apatite-type Sr5(PO4)3Cl: calculated and measured properties

### Volume
| source | value | notes |
|---|---|---|
| expt. | 14.44 Å³/atom | diffraction |
| r2SCAN+rVV10 | 14.3 Å³/atom | calculated |
| r2SCAN meta-GGA | 14.52 Å³/atom | calculated |